Nb3O2Br2F9 (P-1); rev-vdW-DF2; atomic volume 17.7 Å3/atom
Cs2AgCu2Fe2TaSe8 (P2); DFT-r2SCAN; atomic volume 31.1 Å3/atom
orthorhombic Sm2ScCoNiSi3 (#36); DFT-r2SCAN; atomic volume 18.3 Å3/atom
monoclinic NbTe2; r²SCAN+rVV10; atomic volume 27.2 Å3/atom; vs experiment: volume 26.20 Å³/atom (diffraction)